DFT results

We ran DFT-PBEsol on 15R-ZnS in R3m and found that its V/N is 19.2 Å³ per atom. In the lab, ZnS (R3m) shows a volume of 19.85 Å³/atom (15-layer polytype, diffraction).